layered perovskite lanthanum dititanate (space group P2₁)
functional: r²SCANh
cell volume per atom: 12.7 Å³/atom
experiment: volume 12.65 Å³/atom (diffraction)